| Formula | Symmetry | Case | Functional | Remark | Result | lab value |
|---|---|---|---|---|---|---|
| Cu2SiSSe2 | No. 36 | (100)-oriented surface, film thickness 5.7 Å | hybrid DFT (HSE06) | - | mean nearest-neighbour (NN) spacing 2.245 Å; slab thickness between the outermost nuclei 3.905 Å; closest atom–atom distance 2.207 Å | - |
| MgMoF5 | C2/c | neutral Mg vacancy, 28-atom cell | r2SCAN-L | not the ground state | total magnetic moment per cell 10 μ_B; maximum local spin moment 2.233 μ_B | - |
| indium telluride (In2Te5) | No. 36 | - | r2SCAN+D3(BJ) | - | V/N 35.1 Å3/atom | In2Te5 (C2/c): volume = 35.19 Å³/atom (diffraction) |
| YbCu4Al8 intermetallic | No. 71 | - | PBEsol+D3(BJ) | - | electronic DOS in a window of about ±0.4 eV centered on the Fermi energy 0.237 states/eV per atom | - |
| palladium nickel selenide (PdNi5Se8) | No. 119 | neutral interstitial selenium, 28-atom simulation cell, with respect to the elemental phases | DFT (PBEsol) | - | E_form 1.74 eV | - |
| Nb4NiInC2 | P-6m2 | - | DFT (PBEsol) | - | V/N 14.3 Å3/atom | - |
| YSc2Pd4In intermetallic | No. 166 | lanthanum atom occupying an yttrium lattice site, sublattice concentration 1/4 | DFT (PBEsol) | - | substitution energy 0.70 eV | - |
| Pt | No. 194 | - | DFT (PBEsol) | - | electronic DOS in a window of about ±0.4 eV centered on the Fermi energy 1.537 states/eV per atom | - |
| Ni2ZnAl2 | P-3m1 | - | DFT (PBEsol) | - | minimum optical phonon frequency ω_min at the Γ point (imaginary modes negative) 134.5 cm-1 | - |
| Ca2Zn3Al intermetallic | No. 194 | magnesium atom occupying a zinc lattice site, sublattice concentration 1/18 | rev-vdW-DF2 | doubtful: it includes the strain energy of another functional's geometry | substitution energy 0.36 eV | - |
| Al6GaP2As5 | No. 44 | silicon atom occupying an arsenic lattice site (site 4 of 5), sublattice concentration 1/10 | hybrid DFT (HSE06) | doubtful: the run may have ended in a false, metastable or unconverged electronic or spin state | calculated widest DOS gap near the Fermi level EF 1.483 eV | - |
| NbPt2 | Immm | - | mBEEF | - | electronic DOS in a window of about ±0.4 eV centered on the Fermi energy 0.536 states/eV per atom | - |